cobalt(III) oxyfluoride in P21 by r2SCAN+U => crystallographic density D_x 5.07 g/cm³, E_hull (compound itself excluded from the hull) 115 meV per atom
magnesium hafnate in R-3 by G0W0@r2SCAN, before the exciton => calculated QP gap E_g (G₀W₀, no e–h interaction) 7.63 eV
SrCaTi2O6 in Cmcm by DFT (r2SCAN) => magnetic moment per atom 0.00 Bohr magnetons per atom
CaPt4Si2 in P42/mnm by DFT (r2SCAN) => shear strain corresponding to the ideal shear strength 15 %, peak shear stress of the perfect crystal on (001) along the a axis 6.4 GPa
ordered CdTe0.8Se0.2(210) surface in I-4 by r2SCAN+rVV10 => surface energy σ 0.39 J m⁻²
Hg3Se2F2 in I213 by hybrid DFT (HSE06) => calculated E_gap 2.84 eV
delafossite copper(I) chromite by r2SCAN+U => V/N 10.9 Å³/atom; vs lab value: volume 10.91 Å³/atom (diffraction)
C14H9N2Cl in P21 by G0W0@r2SCAN => calculated difference between the direct and fundamental G0W0 band gaps without excitonic effects 0.09 eV
CaMn16O32 in P1 by r2SCAN+U => maximum local magnetic moment 3.27 Bohr magnetons, saturation magnetic polarisation J_s 0.00 T, energy of the lowest non-ferromagnetic order relative to the ferromagnetic state -5 meV per magnetic atom
Fe6Co(0001) surface in R-3m by DFT (r2SCAN) => surface energy σ 2.76 J m⁻²
Na4Ni5O10 in P-1 by r2SCAN+DMFT at 600 K, paramagnetic => maximum instantaneous local moment along a single axis (DMFT) 1.86 Bohr magnetons, largest persistent on-site moment along one axis in the paramagnetic DMFT solution 1.81 Bohr magnetons
orthorhombic barium silicide in Pnma by r2SCAN+rVV10 => magnetic moment per atom 0.00 Bohr magnetons per atom
RbGd2CuTe4 in Cmcm by DFT (r2SCAN) => magnetic moment per atom 0.00 Bohr magnetons per atom
ScVO3 in Pnma by r2SCAN+U => V/N 10.3 Å³/atom
ordered Sr0.5Ca0.5P in P-62m by the RPA on the bulk modulus (on r2SCAN's orbitals) => random phase approximation (RPA) bulk modulus B 54.4 GPa
In2Se2S in R3m by r2SCAN with spin-orbit coupling => spin splitting at the top of the valence band with the r2SCAN meta-GGA 0.000 meV, linear spin-splitting coefficient at the valence band maximum (r2SCAN) 0.00 eV Å, r2SCAN Rashba fraction of the VBM spin texture 0.00 %, spin splitting at the bottom of the conduction band with the r2SCAN meta-GGA 0.000 meV, r²SCAN linear spin-splitting constant α_CBM 0.09 eV Å